Calculated properties

| Compound | Space group | System | lab value | Method | Remark | Computed bandgap [eV] |
|---|---|---|---|---|---|---|
| TiTe₂ | P6₃mc, hexagonal | on the lattice of ZrTe2 | unstrained TiTe2 (P-3m1): band gap 0 eV (metallic, no gap) | HSE06+D3(BJ) | - | 0.00 |
| Fr₈HfZrTe₈ | Amm2, orthorhombic | - | - | DFT-HSE06 | - | 2.92 |
| Mo₂SSe₃ | P3m1, trigonal | +3% biaxial strain in the (0001) plane | - | HSE06@PBE | - | 0.71 |
| V₂MoO₆ | P3̄1m, trigonal | +2.4% biaxial strain in the (0001) plane | - | PBEsol+DMFT | - | 0.00 |
| CeNiMg₃Al | Cmcm, orthorhombic | - | - | DFT-HSE06 | doubtful: it relaxed to a cell whose proportions differ from the given one's by over 8% | 0.00 |
| anti-Ruddlesden–Popper Ca₄Bi₂O | - | +4.5% biaxial strain in the (100) plane | - | SOGGA11-X | - | 2.54 |
| BiF₃ | P6₃/mmc, hexagonal | at 5 GPa | - | DFT-HSE06 | - | 6.93 |
| kotulskite (PdTe) | P6₃/mmc, hexagonal | +3.38% shear strain between [1-100] and [0001] | unstrained PdTe (NiAs type, P63/mmc): band gap 0 eV (a metal, no gap) | DFT-PBEsol | - | 0.00 |